Task: estimate the revPBE result for neutral V(B) in AlBP2 in P-4m2, No. 115 (32-atom cell) (remark: doubtful: the moment doesn't fit the electron count, so bands are partly filled on this k-mesh).
Answer: total spin moment per cell 0.792 μ_B and maximum site-projected spin moment 0.064 μ_B

Task: estimate the HSE result for the (11-20) surface of GaIn2As3 in P3m1, No. 156 (6.4 Å film).
Answer: calculated electronic band gap 1.06 eV

Q: What does GGA-PBE give for the (111) surface of α-Ge (16.6 Å film, hydrogen-capped)?
A: The electron affinity (EA) is 4.22 eV.

Task: estimate the vdW-DF2 result for neutral V(O) in infinite-layer CuCaO2 (32-atom cell, from the pure elements) (remark: doubtful: it includes the strain energy of another functional's geometry).
Answer: ΔEf 2.41 eV

Task: estimate the GGA-PBEsol result for ZnNi2Fe in Pmmm, No. 47.
Answer: ΔEf -0.12 eV atom⁻¹

Task: estimate the LDA result for the (110) surface of NbNi2Al in Fm-3m (4.2 Å film) (remark: doubtful).
Answer: WF 4.35 eV

Task: estimate the PBE+D3(BJ) result for a sheet of W3MoS6Se2 in Cm (2 layers).
Answer: conduction-band effective mass 0.55 mₑ

Task: estimate the WC result for Na3As-type Na3Sb.
Answer: calculated electronic band gap 0.39 eV
In experiments on it, the band gap is 1.1 eV (hexagonal, n-type photocathode).

Q: What does r²SCAN give for the (100) surface of Ni2CeGe2 in I4/mmm, No. 139 (8.2 Å film)?
A: The density of states within about 0.2 eV of the Fermi energy is 1.385 states/eV per atom.

Task: estimate the r²SCAN result for Cu(Ni) (next to 4 Mn and 8 Ni) in Ni5PtMn2 in P4/mmm, No. 123 (5% Cu).
Answer: density of states within about 0.4 eV of the Fermi energy 0.611 states/eV per atom, spin polarisation in the vicinity of the Fermi level -31.56 %, total spin moment per cell 43.34 μ_B and maximum site-projected spin moment 3.736 μ_B

Q: What does PET-MAD-S 1.6 (machine-learned potential) give for Ge5Si3C2 in Cm, No. 8 (remark: without LO-TO splitting)?
A: The top zone-centre optical mode is 679 cm⁻¹.

Q: What does r²SCAN+D3(BJ) give for a sheet of Sn2S3Se in Cm (1 layer) (remark: doubtful)?
A: The direction-averaged hole mass mh (harmonic mean) is 0.473 mₑ.

Q: What does r²SCAN give for CoLaSi in P4/nmm, No. 129?
A: The V/N is 20.1 A^3/atom.

Q: What does r²SCAN+rVV10 give for neutral V(Ta) in TaHfTe4 in P-3m1, No. 164 (24-atom cell, from the pure elements) (remark: doubtful: it includes the strain energy of another functional's geometry)?
A: The ΔEf is 1.67 eV.

Task: estimate the HSE06@PBE result for MgZn3O4 in P3m1.
Answer: calculated width of the largest electronic gap close to EF 3.029 eV and calculated gap between the highest occupied and lowest unoccupied levels 3.029 eV
In the lab, MgZn3O4 (alloy, P63mc) shows a band gap of 3.83 eV (film, optical absorption).

Task: estimate the r²SCAN result for the (001) surface of Ti2WNbO8 in Immm, No. 71 (3.4 Å film).
Answer: WF 4.89 eV

Q: What does GGA-PBEsol give for Cu2CoS4 in Imma, No. 74?
A: The density of states within about 0.4 eV of the Fermi energy is 0.672 states/eV per atom and the mixing enthalpy with respect to Fd-3m Co3S4 and Fd-3m Cu3S4 is -58.57 meV per atom.

Q: What does PBE0 give for Ru2PdPtSi4 in Pm, No. 6?
A: The calculated width of the largest electronic gap close to EF is 1.091 eV and the calculated gap between the highest occupied and lowest unoccupied levels is 1.091 eV.

Q: What does r²SCAN give for a (001) film of Sn4Au (about 10 Å thick, with In for the outermost Sn)?
A: The calculated electronic band gap is 0.00 eV.

Q: What does GGA-PBEsol give for Hf(La) in rock-salt LaSb in Fm-3m, No. 225 (1 in 16)?
A: The density of states within about 0.4 eV of the Fermi energy is 0.207 states/eV per atom.

Q: What does GGA-PBEsol give for the (100) surface of AlGa4P2As3 in I-4m2, No. 119 (7.9 Å film)?
A: The average nearest-neighbour interatomic distance is 2.378 angstrom, the separation of the film's two opposite outermost atomic planes is 6.697 angstrom and the closest atom–atom distance is 2.324 angstrom.

Q: What does GGA-PBE give for rock-salt LaAs in Fm-3m, No. 225?
A: The V/N is 29.7 A^3/atom.
In experiments on it, the volume is 28.72 Å³/atom (diffraction).

Q: What does AM05 give for the (11-20) surface of Cr2CO in P-6m2, No. 187 (4.1 Å film) (remark: doubtful)?
A: The WF is 4.21 eV.

Q: What does GGA-PBE give for Mn in Fm-3m?
A: The density of states within about 0.4 eV of the Fermi energy is 1.506 states/eV per atom.

Task: estimate the r²SCAN result for the (010) surface of PdPtGeSi in P2_1/m, No. 11 (7.2 Å film) (remark: doubtful: it includes the strain energy of another functional's geometry).
Answer: surface formation energy 1.38 J m-2

Q: What does r²SCAN give for neutral V(Sn) in CdSnSeTe in R3m, No. 160 (28-atom cell, from the pure elements)?
A: The ΔEf is 0.42 eV.

Q: What does WC give for Zn3CdO4 in P-43m?
A: The conduction-band effective mass is 0.08 mₑ.

Q: What does GGA-PBEsol give for MnPdGe in P-62m?
A: The magnetic moment per atom is 1.12 μB/atom.
As measured, it has a saturation moment per atom of 1.167 μB (powder, 6 K, saturation magnetization).

Task: estimate the GGA-PBEsol result for Y(Hf) in cubic Laves phase V2Hf (1 in 8).
Answer: length of lattice vector a 7.270 angstrom, average distance from the impurity site to the 16 nearest atoms 3.153 angstrom and per-atom volume change ΔV/V0 2.345 %

Task: estimate the r²SCAN+rVV10 result for Zr(Hf) (next to 2 C and 4 N) in Hf4CN3 in Cmmm, No. 65 (12.5% Zr).
Answer: density of states within about 0.4 eV of the Fermi energy 0.247 states/eV per atom

Task: estimate the GGA-PBE result for Li2FeP2S6 in P312.
Answer: maximum site-projected spin moment 3.237 μ_B

Q: What does MACE-MPA-0 (machine-learned potential) give for B2 MgLi in Pm-3m, No. 221?
A: The incompressibility is 24 GPa.